compound & symmetry & system & theory & remark & result & measured \\
\hline
MnNi & P4/mmm & - & B3LYP & - & volume per atom 13 A^3/atom & volume 11.89 Å³/atom (diffraction) \\
orthorhombic PbB$_{4}$O$_{7}$ & Pmn2$_{1}$ & - & vdW-DF2 & - & volume per atom 9 A^3/atom & volume 8.58 Å³/atom (293 K, diffraction) \\
SnF4 & I4/mmm & - & r²SCAN+rVV10, corrected for spin-orbit coupling & - & formation enthalpy -2.7 eV per atom & formation enthalpy -1188 kJ/mol, or -2.463 eV/atom (298.15 K) \\
InBr & Cmcm & on the r2SCAN+rVV10 structure & r²SCAN+rVV10 with independent particles and HSE06's gap, where absorption reaches 1 per μm & by direct transitions alone, 0.50 eV above the indirect gap & calculated E$_{g}$^opt 1.71 eV & band gap 2.13 eV (an indirect exciton gap, at 2 K, by wavelength-modulated absorption, on a single crystal) \\
beta-Nb$_{3}$Br$_{8}$ & - & - & r²SCANh & - & volume per atom 27 A^3/atom & volume 25.64 Å³/atom (diffraction) \\
rhombohedral Th$_{3}$N$_{4}$ & R$\bar{3}$m & - & AM05 & - & volume per atom 17 A^3/atom & volume 16.94 Å³/atom (diffraction) \\
β-FeB & Pnma & - & B3LYP, Reuss's bound, as under hydrostatic pressure & - & K$_{0}$ 137 GPa & bulk modulus 248 GPa (powder, X-ray diffraction in a diamond anvil cell to 24 GPa) \\
orthorhombic perovskite ScSmO$_{3}$ & - & - & PBE & - & formation enthalpy -3.5 eV per atom & - \\
hexagonal Pt$_{2}$B & P6$_{3}$/mmc & - & revPBE+D3 & - & formation enthalpy -0.2 eV per atom & - \\
EuTiO3 & Pm-3m & - & revPBE+D3 & - & K$_{0}$ 181 GPa & bulk modulus 180.9 GPa (cubic perovskite, powder, 300 K, high-pressure x-ray diffraction) \\
Li3Al2 & R-3m & - & r2SCAN & - & formation enthalpy -0.2 eV per atom & - \\
rhombohedral BaLiB$_{9}$O$_{15}$ & R$\bar{3}$c & - & BEEF-vdW & - & volume per atom 12 A^3/atom & volume 11.37 Å³/atom (293 K, diffraction) \\
hcp Tm & P6$_{3}$/mmc & - & rVV10 & - & polycrystalline shear modulus G 30.9 GPa; Young's modulus (isotropic average) 76.4 GPa; Poisson coefficient ν in the isotropic approximation 0.236; elastic tensor component C$_{11}$ 90.0 GPa; elastic tensor component C$_{12}$ 29.5 GPa; elastic tensor component C$_{13}$ 25.0 GPa & shear modulus 30.5 GPa (hexagonal), Young's modulus 74 GPa (CRC handbook value), Poisson's ratio 0.213 (polycrystal, 295 K), C11 92.5 GPa (ultrasonic velocities at room temperature), C12 33.5 GPa (ultrasonic velocities at room temperature) \\
rock-salt RbH & Fm$\bar{3}$m & - & HSE06+D3 & - & volume per atom 25 A^3/atom & volume 27.35 Å³/atom (298 K, diffraction) \\
3C-SiC & F$\bar{4}$3m & - & HSEsol & - & formation enthalpy -0.3 eV per atom & formation enthalpy -65.3 kJ/mol (β, cubic, 298 K) \\
zinc-blende AlAs & - & - & HSE06 & - & clamped-ion dielectric permittivity ε(∞) 8.17 & electronic permittivity 8.16 \\
B2 AlRu & - & - & r²SCANh & - & volume per atom 13 A^3/atom & volume 13.39 Å³/atom (diffraction) \\
monoclinic SnGeS$_{3}$ & P2$_{1}$/c & - & PBE & - & calculated E$_{g}$ 1.6 eV & band gap 2.23 eV \\
chalcopyrite GaAgS$_{2}$ & I$\bar{4}$2d & - & PBEsol & without LO-TO splitting & maximum zone-center phonon frequency (no LO-TO splitting) 351 cm⁻¹ & highest zone-centre phonon 368 cm⁻¹ (a transverse E mode) \\
hashemite (CrBaO$_{4}$) & - & - & r²SCANh & - & polycrystalline shear modulus G 14.0 GPa; Young's modulus (isotropic average) 38.9 GPa; Poisson coefficient ν in the isotropic approximation 0.383; elastic tensor component C$_{11}$ 93.3 GPa; elastic tensor component C$_{12}$ 48.5 GPa; elastic tensor component C$_{13}$ 39.7 GPa & - \\
francisite (BiCu$_{3}$O$_{8}$Se$_{2}$Cl) & - & - & PBE0 & - & formation enthalpy -0.9 eV per atom & - \\
monoclinic CdBiO$_{2}$Cl & P2$_{1}$/m & - & LDA & - & volume per atom 18 A^3/atom & volume 18.65 Å³/atom (293 K, diffraction) \\
orthorhombic BaI$_{2}$ & Pnma & - & vdW-DF-cx & - & formation enthalpy -1.9 eV per atom & formation enthalpy -140 kcal/mol \\
schafarzikite (FeSb$_{2}$O$_{4}$) & - & - & HSE06+D3 & D3 may have made this false; the highest of several in any direction & ν$_{LO}$(Γ) 742 cm⁻¹ & - \\